Simulation summary

B3PN2 (Cmcm)
functional: LDA
remark: doubtful: it includes the strain energy of another functional's geometry
mixing energy relative to BN and BP in the P63/mmc structure: 259.2 meV/atom

HfVGe (P4/nmm), (001) surface, 21.6 Å film
functional: r2SCAN
DOS near E$_{F}$ (about ±0.2 eV): 0.697 states/eV per atom

Sc3PdGa2, (101) film, about 9 Å thick ({310} on the underlying cubic axes), with Al for the outermost Ga
functional: PBEsol
E$_{vac}$ − E$_{F}$: 3.5 eV

TiCo2Al3 (P4/mmm), (110) surface, 7.9 Å film
functional: PBEsol
surface formation energy: 2.2 J/m2

C8 Ta5 Zr3 (Cm, #8), neutral Ta vacancy defect (site 2 of 5), 48-atom cell, from the pure elements
functional: PBEsol
energy of formation: 6.3 eV

Ag6 Ba2 In1 (P$\bar{3}$m1, #164)
functional: BLYP
computed VBM–CBM gap: 0.0 eV

Rh5 Sc1 Ti4 (P4/mmm, #123)
functional: r2SCAN
ΔH$_{f}$: -0.8 eV/atom

zinc blende MgSe, S substituting for Se, 1 in 27
functional: WC
computed widest band gap in the vicinity of the Fermi level: 2.654 eV
computed electronic gap between occupied and empty levels: 2.654 eV
experimental value: undoped MgSe (zincblende, F-43m): band gap 4.0 eV

Al1 Mg3 Zn8 (R3m, #160), Ca substituting for Mg (next to 1 Al, 3 Mg and 12 Zn), 16.7% Ca
functional: HSE06
DOS near E$_{F}$ (about ±0.4 eV): 0.288 states/eV per atom

Sc5 Te3 (P6$_{3}$/mcm, #193)
functional: r2SCAN+SOC
DOS near E$_{F}$ (about ±0.4 eV): 0.811 states/eV per atom

Sr2CaPd3Sb4 (P-4m2), neutral Pd-on-Sb antisite (site 2 of 3), 30-atom cell, from the pure elements
functional: AM05
remark: doubtful: it includes the strain energy of another functional's geometry
energy of formation: 0.8 eV

SrPd5Bi2, (001) film, about 12 Å thick (on the ordered crystal's own axes), with Sb for the outermost Bi
functional: AM05
DOS near E$_{F}$ (about ±0.2 eV): 0.721 states/eV per atom

orthorhombic RhGe
functional: optB88-vdW
remark: doubtful: it includes the strain energy of another functional's geometry
ΔH$_{f}$: -0.4 eV/atom
experimental value: formation enthalpy -113.8 kJ/mol, or -0.5897 eV/atom (direct synthesis calorimetry)

Nb1 Ta2 (I4/mmm, #139)
functional: MACE-MPA-0 (machine-learned potential)
B$_{0}$: 184 GPa

In1 Sn1 Sr2 (P2$_{1}$/m, #11), Hf substituting for Sr (next to 4 In and 3 Sn), 1 in 16
functional: HSE12s
DOS near E$_{F}$ (about ±0.4 eV): 0.386 states/eV per atom

Cl1 F2 Ge1 K1(010) slab (P2$_{1}$/m, #11), 11.7 Å film
functional: r2SCAN
EA: 2.3 eV

Pt3 V1(311) slab (Pm$\bar{3}$m, #221), 5.8 Å film
functional: r2SCAN
DOS near E$_{F}$ (about ±0.2 eV): 0.913 states/eV per atom
spin polarization P close to the Fermi level: 37.94 %
largest atomic spin magnetic moment: 1.826 μB

In1 Sn2 Zr1 (P4/mmm, #123)
functional: PBEsol
Debye temperature from elastic constants: 239.0 K

C2 Si1 Ti2 W1 (P3m1, #156), neutral Si vacancy defect (next to 3 Ti and 3 W), 48-atom cell, from the pure elements
functional: r2SCAN+D3(BJ)+SOC
remark: doubtful: it includes the strain energy of another functional's geometry
energy of formation: 1.7 eV

Cs1 Te3 Y1 Zn1 (Cmcm, #63), Ni substituting for Zn, 1 in 6
functional: HSE06
computed electronic gap between occupied and empty levels: 1.296 eV
total spin magnetic moment of the cell: 2 μB
largest atomic spin magnetic moment: 1.480 μB

La2 O2 Sb1 (I4/mmm, #139)
functional: r2SCAN
DOS near E$_{F}$ (about ±0.2 eV): 0.169 states/eV per atom

ordered Ta$_{0.75}$Nb$_{0.25}$Fe$_{3}$ (Im$\bar{3}$m, #229)
functional: PBEsol
DOS near E$_{F}$ (about ±0.4 eV): 1.215 states/eV per atom
spin polarization P close to the Fermi level: -33.20 %
largest atomic spin magnetic moment: 1.030 μB
magneto-crystalline anisotropy energy per atom (positive values indicate an easy axis): 0.000 meV/atom
uniaxial magnetocrystalline anisotropy constant K$_{u}$ (positive for easy axis): 0.000 MJ/m³
M$_{orb}$ for the most magnetic atomic species: 0.046 μB

Co1 Cu1 Se4 Sn1 (Imma, #74)
functional: r2SCAN
ΔH$_{f}$: -0.4 eV/atom

Ni1 Pt7 Zr1 (Fmm2, #42)
functional: r2SCAN
ρ$_{calc}$: 18.23 g/cc
average nearest-neighbour interatomic distance: 2.742 Å
length of lattice vector a: 3.935 Å
unit-cell parameter b: 11.90 Å
cell parameter along the c axis: 11.80 Å
mean nearest-neighbour (NN) distance of platinum for a coordination number of 12: 2.796 Å